Formula & Space group & System & Theory & Remark & Result & experiment \\
\hline
AlSrF$_6$ & #225 & - & r2SCAN+D3(BJ) & - & density of states N(E) averaged over approximately E$_F$ ± 0.2 eV 1.673 states/eV per atom & - \\
WFe2Ni & P4/mmm & at 2.5 GPa & PET-OMat-S (machine-learned potential) & - & average volume per atom 11.6 Å³/atom & - \\
Al$_2$In$_4$NSbAs$_4$ & #6 & +1.5% uniaxial strain along [100], other dimensions held & LDA & - & strain energy per atom 1.901 meV per atom; σ$_{uniaxial}$ (tensile > 0) 1.660 GPa & - \\
CdSrAsI & #166 & -2% biaxial strain in the (0001) plane & r2SCAN+D3(BJ) & without LO-TO splitting & top zone-centre optical mode 190 cm⁻¹ & - \\
AlCo$_2$FeC & #123 & +2% biaxial strain in the (100) plane, other dimensions held & r²SCAN & - & average nearest-neighbor distance 2.050 angstrom; minimum first-shell distance around Co 1.880 angstrom; largest Co–ligand distance in the first coordination shell 1.917 angstrom & - \\
Mo$_3$WS$_6$Te$_2$ & #156 & +1.2% biaxial strain in the (0001) plane & rVV10 & without LO-TO splitting & top zone-centre optical mode 423 cm⁻¹ & - \\
cassiterite (SnO$_2$) & - & - & rigid-ion Morse (force field) & - & average volume per atom 12.0 Å³/atom & volume 11.97 Å³/atom (diffraction) \\
In$_2$SbGaAlAs$_5$ & #8 & +1.5% uniaxial strain along [001] & SevenNet-0 (machine-learned potential) & - & lowest Γ-point phonon frequency excluding acoustic modes (imaginary reported as negative) 32.11 cm⁻¹ & - \\
Bi$_4$As$_2$Se$_3$ & #164 & -2% uniaxial strain along [1-100] & r2SCAN+D3(BJ) & - & strain energy per atom 2.846 meV per atom; σ$_{uniaxial}$ (tensile > 0) -1.617 GPa & - \\
Mg$_2$PN$_3$ & #36 & -1% biaxial strain in the (100) plane & PBEsol & - & lowest Γ-point phonon frequency excluding acoustic modes (imaginary reported as negative) 237.3 cm⁻¹; Tr(κ$_L$)/3 at 300 K 25.90 W/(m·K); directionally averaged lattice thermal conductivity at 300 K without isotope scattering 26.55 W/(m·K) & - \\
Sn$_2$Cd$_2$S$_3$Se & #160 & on the lattice of Pb2Sn2S3Se & PET-OMAD-S (machine-learned potential) & - & lowest Γ-point phonon frequency excluding acoustic modes (imaginary reported as negative) -54.54 cm⁻¹ & - \\
Pt$_2$BaAs & #122 & -2% uniaxial strain along [110] & r²SCAN & - & a-axis lattice constant 5.217 angstrom; lattice constant c 16.19 angstrom; mass per unit volume 9.084 g/cm3; average nearest-neighbor distance 2.671 angstrom; minimum first-shell distance around Ba 3.456 angstrom; largest Ba–ligand distance in the first coordination shell 3.753 angstrom & - \\
Mo$_2$Ti$_2$C$_3$ & #12 & - & MACE-MPA-0 (machine-learned potential) & - & lowest Γ-point phonon frequency excluding acoustic modes (imaginary reported as negative) 159.7 cm⁻¹ & - \\
InAu$_4$Ni & #123 & - & r²SCAN & without LO-TO splitting & top zone-centre optical mode 191 cm⁻¹ & - \\
ZnO & #160 & - & optB88-vdW & - & calculated lowest direct band-gap energy E$_{dir}$ 0.810 eV & ZnO (P63mc): band gap 3.2 eV (300 K) \\
SnInTi$_6$ & #187 & - & MACE-MPA-0 (machine-learned potential) & - & average volume per atom 18.0 Å³/atom & - \\
GaCuPdIr & #216 & +2% biaxial strain in the (001) plane, other dimensions held & HSE06 & - & lowest Γ-point phonon frequency excluding acoustic modes (imaginary reported as negative) 132.2 cm⁻¹ & - \\
Ga$_2$ZnCaSi & #44 & - & PET-OMat-S (machine-learned potential) & - & lowest Γ-point phonon frequency excluding acoustic modes (imaginary reported as negative) 12.29 cm⁻¹ & - \\
Zr$_2$Ta$_2$GeSi & #99 & - & r²SCAN & - & average volume per atom 17.9 Å³/atom & - \\
MnS & #36 & - & PBEsol+U & - & net magnetization 0.00 μ_B/atom & - \\
Ca2AgIn & P4/mmm & - & HSEsol & - & calculated band gap E$_g$ 0.00 eV & - \\
NaSe$_2$F$_2$ & #12 & - & PBEsol & - & formation energy per atom -1.31 eV per atom & - \\
InAlZr$_8$ & #83 & - & LDA & doubtful: it includes the strain energy of another functional's geometry & formation energy per atom -0.18 eV per atom & - \\
Fe4PdPt3 & I4/mmm & - & PET-OMat-S (machine-learned potential) & - & bulk modulus 187 GPa & - \\
MoRuTi$_2$N$_2$ & #44 & - & r2SCAN+D3(BJ)+SOC & - & average volume per atom 11.4 Å³/atom & - \\
Hg3Ga3S3Te2Se & P31m & - & r2SCAN+D3(BJ) & - & density of states N(E) averaged over approximately E$_F$ ± 0.4 eV 0.210 states/eV per atom & - \\
TbSc4 & Fmmm & - & PBEsol & - & density of states N(E) averaged over approximately E$_F$ ± 0.4 eV 2.621 states/eV per atom; largest atomic spin magnetic moment 6.062 μB & - \\
AlInS$_3$ & #155 & - & PET-OMAD-S (machine-learned potential) & - & formation energy per atom -0.81 eV per atom & - \\
NiCu3 & Pmmm & - & LDA & - & calculated band gap E$_g$ 0.00 eV & Cu0.75Ni0.25 (alloy, Fm-3m): band gap 0 eV (metallic, no gap) \\
HgYNS & #166 & - & MVS & - & calculated band gap E$_g$ 0.40 eV & - \\
PdPtSr$_4$ & #12 & - & optB88-vdW & - & lowest Γ-point phonon frequency excluding acoustic modes (imaginary reported as negative) 35.25 cm⁻¹ & - \\
Mg$_3$HgSe$_3$Te & #156 & - & r²SCAN & without LO-TO splitting & top zone-centre optical mode 293 cm⁻¹ & - \\